DFT results

## InSnSb (space group R3m)
r2SCAN meta-GGA results
density of states within about 0.2 eV of the Fermi energy: 0.409 states/eV per atom

## rhombohedral ordered InP0.4As0.4Sb0.2 (space group R3m)
PET-OMAD-S (machine-learned potential) results
lowest ω_opt(Γ) (< 0 if imaginary): 29.22 cm⁻¹

## rhombohedral Sb2Se2Te (space group R3m)
HSE06 hybrid DFT results
theoretical min. direct gap: 0.612 eV

## CrHfCN (space group P21/c)
GAM results
remark: doubtful: it includes the strain energy of another functional's geometry
energy relative to the I-4m2 ordering: -4.920 meV/atom

## cadmium dibromide, two-dimensional crystal, -1% uniaxial strain in its plane, at right angles to a shortest lattice vector
r2SCAN meta-GGA results
lowest ω_opt(Γ) (< 0 if imaginary): 74.82 cm⁻¹

## trigonal PtSnZrSe6 (space group P3m1), +2% biaxial strain in the (0001) plane
DFT-LDA results
density of states within about 0.2 eV of the Fermi energy: 0.189 states/eV per atom
E_strain: 7.852 meV/atom
half-trace of the in-plane stress tensor (compression negative): 2.774 GPa

## AlAsSSe3 (space group P1)
HSE06 hybrid DFT results
theoretical min. direct gap: 2.156 eV

## Ag2HgSnSe4 (space group Pmn21), -1% uniaxial strain along [001]
r2SCAN meta-GGA results
average volume per atom: 28.1 Å^3/atom
measured: unstrained Ag2HgSnSe4 (Pmn21): volume = 27.13 Å³/atom (diffraction)

## cubic GaLi2Ca (space group Fm-3m)
HSE06 hybrid DFT results
average volume per atom: 20.1 Å^3/atom

## SnZnS2 (space group P63mc), on the lattice of SnZnSe2
r2SCAN+rVV10 results
average nearest-neighbor distance: 2.507 Å
mean distance between the sulfur site and the 3 closest atoms: 2.509 Å

## MgIn2SiTeSe3 (space group Cm)
DFT-LDA results
remark: doubtful: it includes the strain energy of another functional's geometry
E_f: -0.52 eV atom⁻¹

## monoclinic SnAl2ZnN4 (space group Pm), +2% biaxial strain in the (001) plane, other dimensions held
r2SCAN meta-GGA results
E_strain: 12.12 meV/atom
half-trace of the in-plane stress tensor (compression negative): 8.071 GPa

## Ti6C (space group P-31m)
DFT-LDA results
theoretical energy band gap: 0.00 eV

## CF3I (space group Cmce), at 0.5 GPa
rVV10 results
hole effective mass (harmonic mean over directions): 1.486 m0

## trigonal Al6RhAgW4 (space group P-3m1)
PET-OMat-S (machine-learned potential) results
average volume per atom: 15.0 Å^3/atom

## triclinic C12H10Cl2ZnN2O4 (space group P-1), +3% uniaxial strain along [100], other dimensions held
DD-PBE0 results
theoretical min. direct gap: 5.622 eV

## MnIr5Al4 (space group P4/mmm)
MACE-MPA-0 (machine-learned potential) results
lowest ω_opt(Γ) (< 0 if imaginary): 62.27 cm⁻¹

## trigonal TiHf2SiC4 (space group P3m1), P3m1 order with 40% unlike pairs
HSE06 hybrid DFT results
average volume per atom: 13.6 Å^3/atom

## tetragonal Au6TaMg (space group P4/mmm), -2.4% biaxial strain in the (100) plane
r2SCAN meta-GGA results
density of states within about 0.2 eV of the Fermi energy: 0.615 states/eV per atom
E_strain: 2.669 meV/atom
half-trace of the in-plane stress tensor (compression negative): -1.405 GPa

## orthorhombic ordered VS0.5Se1.5 (space group Pmn2_1), +1.5% biaxial strain in the (001) plane
r2SCAN+rVV10 results
average volume per atom: 20.4 Å^3/atom

## SnC2N4 (space group Pn-3m)
BLYP results
remark: without LO-TO splitting
highest optical phonon frequency at Γ: 2351 cm⁻¹

## monoclinic Zr2HfMn2S8 (space group C2/m)
r2SCAN meta-GGA results
largest single-site spin moment (m_max): 4.379 μ_B

## monoclinic AuAgB2O4 (space group C2)
DD-PBE0 results
theoretical energy band gap: 4.11 eV

## hexagonal Pd13Ti3 (space group P-6m2)
MACE-MPA-0 (machine-learned potential) results
C44: 46.84 GPa
VRH Poisson's ratio: 0.335
polycrystalline longitudinal sound velocity: 4.963 km/s
vt (polycrystal): 2.471 km/s
Debye temperature from elastic wave velocities: 332.9 K

## triclinic SnAgCl3 (space group P1)
TASK results
remark: doubtful
hole effective mass (harmonic mean over directions): 1.449 m0

## cubic CsPbBr3 (space group Pm-3m), -3% uniaxial strain along [001]
DFT (PBEsol) results
average volume per atom: 39.4 Å^3/atom
measured: unstrained CsPbBr3 (Pm-3m): volume = 40.45 Å³/atom (diffraction)

## tetragonal Sn2AlAu9 (space group P4/mmm)
DFT (PBEsol) results
average volume per atom: 17.8 Å^3/atom

## trigonal Hf3S3Se2Te (space group P3m1)
MS1 results
remark: doubtful: it includes the strain energy of another functional's geometry
E_f: -1.39 eV atom⁻¹

## orthorhombic Al2PtEu (space group Cmcm)
r2SCAN meta-GGA results
average volume per atom: 21.0 Å^3/atom

## KAlSe2 (space group I4/mcm)
revTPSS results
remark: doubtful
hole effective mass (harmonic mean over directions): 0.802 m0

## rhombohedral SnB2ZrO6 (space group R-3)
MACE-MPA-0 (machine-learned potential) results
remark: without LO-TO splitting
highest optical phonon frequency at Γ: 1163 cm⁻¹

## tetragonal MnPt (space group P4/mmm), +2% biaxial strain in the (100) plane
r2SCAN meta-GGA results
largest single-site spin moment (m_max): 4.160 μ_B
E_strain: 12.26 meV/atom
half-trace of the in-plane stress tensor (compression negative): 6.445 GPa
measured: unstrained MnPt (tetragonal, P4/mmm): ordered moment = 4.3 μB (for Mn, 290 K)